Simulation summary

With DFT (PBE), we obtain for monoclinic FeMn3P4 (space group Pm) (biaxially strained by +0.75% in the (010) plane) a cell volume per atom of 11.9 Å^3/atom.
Calculations on AlB2-type CaGa2 (space group P6/mmm) with DFT (LDA) (remark: doubtful: it relaxed to a cell whose proportions differ from the given one's by over 8%) yield a cell volume per atom of 20.5 Å^3/atom.
With DFT (PBEsol), we obtain for CuPt-ordered GaAlAs2 (space group R3m) a cell volume per atom of 22.8 Å^3/atom.
With MACE-MPA-0+D3(BJ) (machine-learned potential), we obtain for rhombohedral AgAlO8Pt3 (space group R3m) a cell volume per atom of 11.8 Å^3/atom.
Calculations on monoclinic CoFe4NiPt2 (space group Cm) (biaxially strained by -1.5% in the (001) plane) with DFT (PBEsol) yield a cell volume per atom of 12.0 Å^3/atom.
With DFT (PBE), we obtain for orthorhombic CaCuOS (space group Pmmm) a cell volume per atom of 16.8 Å^3/atom.
Calculations on zinc-blende CdS (space group F-43m) with DFT (PBE) yield a cell volume per atom of 26.1 Å^3/atom. Experiment gives CdS (F-43m) a volume of 24.81 Å³/atom (diffraction).
Calculations on monoclinic ordered Hf0.25Ti0.75Si (space group Pm) (biaxially strained by +1.5% in the (001) plane) with DFT (r2SCAN) yield a cell volume per atom of 15.6 Å^3/atom.
Calculations on trigonal N2RuZr (space group P3m1) (pressurized to 10 GPa) with CHGNet 0.3.0 (machine-learned potential) yield a cell volume per atom of 11.4 Å^3/atom.
Calculations on rhombohedral N2SiZn (space group R3m) with SevenNet-l3i5 (machine-learned potential) yield a cell volume per atom of 10.7 Å^3/atom.
With DFT (PBEsol), we obtain for tetragonal As3RbZn4 (space group P4/mmm) a cell volume per atom of 21.8 Å^3/atom. Experimentally, it has a volume of 22.52 Å³/atom (200 K, diffraction).
With DFT (r2SCAN), we obtain for trigonal Ga5InN6 (space group P3m1) (biaxially strained by +0.5% in the (0001) plane) a cell volume per atom of 12.1 Å^3/atom.
Calculations on monoclinic ordered Ge0.5Si0.5O2 (space group P21) with MACE-MPA-0 (machine-learned potential) yield a cell volume per atom of 16.5 Å^3/atom.
Calculations on rhombohedral Co3GePtSi3 (space group R3) (biaxially strained by +1.5% in the (11-20) plane) with PET-OMat-S (machine-learned potential) yield a cell volume per atom of 12.4 Å^3/atom.
Calculations on tetragonal ordered Nb0.5Ta0.5 (space group P4/mmm) with MACE-MPA-0 (machine-learned potential) yield a cell volume per atom of 18.6 Å^3/atom.
Calculations on trigonal ordered In0.5Ga0.25Al0.25N (space group P3m1) (biaxially strained by -1.6% in the (0001) plane) with MACE-MPA-0 (machine-learned potential) yield a cell volume per atom of 13.2 Å^3/atom.